First-principles data

Task: estimate the HSE06+D3(BJ) result for ZrMoS4 (space group #6).
Answer: density of states within about 0.4 eV of the Fermi level 0.292 states/eV per atom and highest zone-centre vibration of the computed cell 418.0 cm⁻¹

As measured, unstrained AgAlS2 (chalcopyrite, I-42d) has a refractive index of 2.3.
Q: What does HLE16 give for silver aluminum sulfide (space group #156) (+1.5% biaxial strain in (11-20), no Poisson relaxation)?
A: The mean electronic relative permittivity is 5.553 and the long-wavelength refractive index (mean over directions) is 2.356.

Q: What does DFT (r2SCAN) give for CrB-type scandium monosilicide (space group #63) (pressure: 2.5 GPa)?
A: The longest distance from Sc to its first shell of neighbours is 2.932 Å and the change in volume is -2.209 %.

Task: estimate the DFT (r2SCAN) result for NbAu2 (space group #139) (remark: without LO-TO splitting).
Answer: top optical phonon 189 cm⁻¹

Q: What does HSEsol give for SrPtSi3 (space group #42)?
A: The computed band gap is 0.00 eV.

Task: estimate the PET-OMat-S (machine-learned potential) result for SnAgSb (space group #129).
Answer: lowest optical phonon at the zone centre (negative if imaginary) 13.82 cm⁻¹

Q: What does DFT-PBEsol give for Lu2Co2Al (space group Immm) (remark: without LO-TO splitting)?
A: The top optical phonon is 332 cm⁻¹.

Task: estimate the vdW-DF-cx result for CaGa3Al4 (space group P4/mmm).
Answer: density of states within about 0.2 eV of the Fermi level 0.292 states/eV per atom

Task: estimate the DFT (r2SCAN) result for SrOsIrSe6 (space group P312) (remark: doubtful: it relaxed to a cell whose proportions differ from the given one's by over 8%; without LO-TO splitting).
Answer: top optical phonon 228 cm⁻¹

Task: estimate the PET-OMAD-S (machine-learned potential) result for MgAg2Se4 (space group #88).
Answer: elastic constant C44 14.37 GPa, highest zone-centre vibration of the computed cell 249.7 cm⁻¹, Poisson's ratio (Hill average) 0.367, longitudinal speed of sound in a polycrystal 3.440 km/s, transverse speed of sound in a polycrystal 1.576 km/s and elastic Debye temperature 188.6 K

Task: estimate the PET-OMAD-S (machine-learned potential) result for Hf2N2Se (space group #194).
Answer: elastic constant C44 81.76 GPa, Poisson's ratio (Hill average) 0.289, longitudinal speed of sound in a polycrystal 5.061 km/s, transverse speed of sound in a polycrystal 2.756 km/s and elastic Debye temperature 374.5 K

Q: What does DFT (r2SCAN) give for LaAlSn (space group P-6m2)?
A: The density of states within about 0.2 eV of the Fermi level is 0.222 states/eV per atom.

Task: estimate the DFT (r2SCAN) result for Ga3AlPAs3 (space group #25).
Answer: longest distance from Al to its first shell of neighbours 2.450 Å

Q: What does DFT (r2SCAN) give for Sc2ZrO (space group P63/mmc)?
A: The energy of formation is -1.60 eV per atom.

Task: estimate the PET-OMat-S (machine-learned potential) result for RbAu3Te2 (space group #164).
Answer: bulk modulus 6 GPa

Experiment gives ScCo2Sn (Fm-3m) a saturation moment per atom of 0.255 μB (at 4.2 or 5 K).
Q: What does r2SCAN+SOC give for ScCo2Sn (space group #225)?
A: The net moment is 0.29 μB per atom.

Q: What does TASK give for LiZrRuBi (space group F-43m)?
A: The hole mass (harmonic mean over directions) is 0.594 m_e.

Q: What does r2SCAN+rVV10 give for cobalt digermanide (space group #189)?
A: The energy of formation is 0.16 eV per atom.

Task: estimate the TM result for W4Mo2C3Si3 (space group #156).
Answer: volume 12.4 Å³ per atom

Q: What does DFT (r2SCAN) give for Sn2HfGeN4 (space group #8) (uniaxial [010] strain of +1%)?
A: The computed smallest direct gap is 1.912 eV.

Q: What does DFT-PBEsol give for Ag2Co5 (space group I4/mmm)?
A: The transverse speed of sound in a polycrystal is 2.512 km/s and the elastic Debye temperature is 364.3 K.

Task: estimate the DFT (r2SCAN) result for RbTlO2 (space group #160).
Answer: mean electron mass 0.31 electron masses

Q: What does SevenNet-0 (machine-learned potential) give for SrMgO2 (space group #152) (remark: without LO-TO splitting)?
A: The top optical phonon is 611 cm⁻¹.

In experiments on CuInSe2 (I-42d), the Debye temperature is 222 K.
Task: estimate the PET-OMAD-S (machine-learned potential) result for CuAu-ordered copper indium diselenide.
Answer: elastic Debye temperature 218.0 K

Task: estimate the WC result for zinc-blende gallium nitride (uniaxial [111] strain of +1.5%).
Answer: energy relative to the unstrained cell 2.773 meV/atom and uniaxial stress, positive in tension 5.190 GPa

Task: estimate the r2SCAN+rVV10 result for In5GaAs2P2Sb2 (space group #5).
Answer: volume 28.2 Å³ per atom

Task: estimate the DFT-PBEsol result for BaAl2ZrO6 (space group #164).
Answer: elastic constant C13 135.6 GPa, elastic constant C33 326.9 GPa, elastic constant C44 82.73 GPa, Poisson's ratio (Hill average) 0.343, longitudinal speed of sound in a polycrystal 6.629 km/s and transverse speed of sound in a polycrystal 3.243 km/s

Task: estimate the GAM result for MgHgSe2 (space group R3m).
Answer: volume 30.0 Å³ per atom

In the lab, Sr2CrTaO6 (I4/m) shows a = 5.575, c = 7.881 Å (295 K, neutron powder diffraction).
Q: What does hybrid DFT (HSE06) give for Sr2CrTaO6 (space group #87) (remark: not the ground state)?
A: The lattice constant a is 5.557 Å, the lattice constant c is 7.908 Å, the density is 6.857 g/cm³, the mean distance to the nearest neighbour is 2.108 Å and the mean distance from Sr to its 12 nearest neighbours is 2.787 Å.

Task: estimate the DFT (LDA) result for Cs2KNb3O9 (space group #156).
Answer: hole mass (harmonic mean over directions) 1.944 m_e

Task: estimate the hybrid DFT (HSE06) result for silver zinc tin sulfide (space group #121).
Answer: computed band gap 1.44 eV

Q: What does SevenNet-l3i5 (machine-learned potential) give for RbMg4SbBi2 (space group #123)?
A: The shear modulus (Hill average) is 5.42 GPa, the Young's modulus (Hill average) is 14.78 GPa, the elastic constant C11 is 28.09 GPa, the elastic constant C12 is 11.26 GPa, the elastic constant C13 is 13.54 GPa and the elastic constant C33 is 28.59 GPa.